Calculated properties

PET-MAD-S 1.6 (machine-learned potential) run on ordered Cd₀.₆Mg₀.₄S₀.₈Te₀.₂ (space group R3m) finished: shear modulus (Hill average) = 16.86 GPa, Young's modulus (Hill average) = 45.78 GPa, elastic constant C11 = 81.01 GPa, elastic constant C12 = 41.76 GPa, elastic constant C13 = 36.71 GPa, elastic constant C33 = 88.86 GPa
PBEsol run on ordered Cd₀.₇₅Zn₀.₂₅Se (space group I4̄2m) finished: highest zone-centre vibration of the computed cell = 206.2 cm⁻¹
PET-OMat-S+D3(BJ) (machine-learned potential) run on ordered W₀.₇₅Mo₀.₂₅S₀.₅Se₁.₅ (space group P3m1), +1.5% biaxial (0001) strain at constant perpendicular cell length (remark: without LO-TO splitting) finished: highest zone-center phonon frequency = 410 cm-1
B3LYP run on NaLa₂InTe₄ (space group P2/m) finished: lowest optical phonon at the zone centre (negative if imaginary) = 40.49 cm⁻¹
r2SCAN run on CoBiTe (space group Pmn2₁) finished: formation energy = -0.1 eV/atom
PET-MAD-S 1.6 (machine-learned potential) run on GaN (space group P4₂/mnm), at p = 12 GPa finished: volume = 11 Å³/atom; vs measured: GaN (P63mc) at ambient pressure: volume = 11.52 Å³/atom (diffraction)
r2SCAN run on NiPtCu₈ (space group P2/m) (remark: without LO-TO splitting) finished: highest zone-center phonon frequency = 272 cm-1
r2SCAN run on Be₃Hg₂ZnS₆ (space group P3m1) finished: lattice constant a = 3.692 Å, lattice constant c = 19.02 Å, density = 5.073 g/cm³, mean distance to the nearest neighbour = 2.215 Å, shortest distance from Hg to its first shell of neighbours = 2.445 Å, longest distance from Hg to its first shell of neighbours = 2.524 Å